C8H12O2S (P21): calculated and measured properties

Volume: calculated: r2SCAN+rVV10 8.67 Å³/atom | lab: 9.14 Å³/atom (150 K, diffraction)